{"compound": "GdAlO3", "space_group": "Pm-3m", "method": "r²SCAN", "average volume per atom [Å^3/atom]": 10.2, "experiment": "GdAlO3 (Pnma): volume = 10.38 Å³/atom (295 K, diffraction)"}
{"compound": "In₂PdMg₆", "space_group": "P-62m", "method": "r²SCAN", "average volume per atom [Å^3/atom]": 21.1}
{"compound": "VIn₂LiCl₅", "space_group": "Cmc2₁", "method": "r²SCAN+U+rVV10", "average volume per atom [Å^3/atom]": 24.8}
{"compound": "Cu₆ScY₅", "space_group": "Immm", "method": "r²SCAN", "average volume per atom [Å^3/atom]": 20.1}
{"compound": "Sr2CaGe2", "space_group": "P4/mbm", "method": "r²SCAN", "average volume per atom [Å^3/atom]": 30.4}
{"compound": "Ir₂TiHfSr", "space_group": "I-4m2", "method": "r²SCAN", "average volume per atom [Å^3/atom]": 21.5}
{"compound": "ordered Rb₀.₅Na₀.₅YF₄", "space_group": "Pmmm", "method": "r²SCAN", "average volume per atom [Å^3/atom]": 14.9}
{"compound": "AlFeO₃", "space_group": "R-3", "method": "r²SCAN+U", "average volume per atom [Å^3/atom]": 9.4, "experiment": "AlFeO3 (Pna21): volume = 9.85 Å³/atom (298 K, diffraction)"}